Calculated properties

## tetragonal Fe$_2$Co$_3$Pt$_3$ (space group P$\bar{4}$m2)
RPBE results
ΔH$_f$: -0.16 eV/atom

## manganese phosphorus trisulfide, two-dimensional (2D) nanosheet
LDA results
remark: not the ground state
WF: 5.07 eV

## alpha-germanium selenide
rev-vdW-DF2 results
ΔE relative to the B1 phase: -3.26 meV atom⁻¹

## monoclinic Ag$_3$In$_3$Bi$_2$ (space group Pm), (001) plane strained biaxially by +2%
revPBE results
density of states within about 0.2 eV of the Fermi energy: 0.404 states/eV per atom

## Ag6ZnSn (space group Pmm2)
GGA-PBEsol results
volume per atom: 17.1 Å3/atom

## monoclinic RbCrSn$_3$O$_8$ (space group Cm)
PBE+U results
ΔH$_f$: -2.16 eV/atom

## BaPbSn2O6 (space group P4/mmm), +0.8% uniaxial strain along [110]
GGA-PBEsol results
E(ε) − E(0): 0.577 meV atom⁻¹
longitudinal stress in uniaxial tension (+) or compression (−): 1.788 GPa

## trigonal Ga$_3$PAs$_2$ (space group P3m1)
GGA-PBE results
m$_e$*: 0.04 m0

## Ba3CaBr8 (space group Pm-3m)
LDA results
average ε$_∞$: 3.409
n$_{avg}$ (long-wavelength limit, mean over directions): 1.846
signed birefringence (n$_ε$ − n$_ω$): 0.000

## HfZr2CN2 (space group P3m1)
GGA-PBE results
calculated VBM–CBM gap: 0.00 eV

## clinoenstatite (magnesium metasilicate) (space group P2$_1$/c)
PET-OMat-S (machine-learned potential) results
volume per atom: 10.8 Å3/atom
expt.: volume = 10.46 Å³/atom (diffraction)

## cubic NbCo (space group Pm$\bar{3}$m)
AM05 results
density of states within about 0.4 eV of the Fermi energy: 1.273 states/eV per atom
maximum local spin moment: 1.017 Bohr magnetons

## Hf2NbVGa12 (space group P4mm)
GGA-PBE results
volume per atom: 16.5 Å3/atom

## InSbTe3 (space group C2/m)
PBE+D3(BJ) results
density of states within about 0.2 eV of the Fermi energy: 0.330 states/eV per atom

## orthorhombic lithium iron nitride (space group Ibam), under uniaxial strain of +2.4% in the [010] direction
LDA results
total magnetic moment per atom: 0.03 Bohr magnetons per atom

## orthorhombic ordered Ge$_{0.5}$Si$_{0.5}$O$_2$ (space group Cmmm), under uniaxial strain of +2% in the [001] direction
mBJ results
calculated VBM–CBM gap: 4.42 eV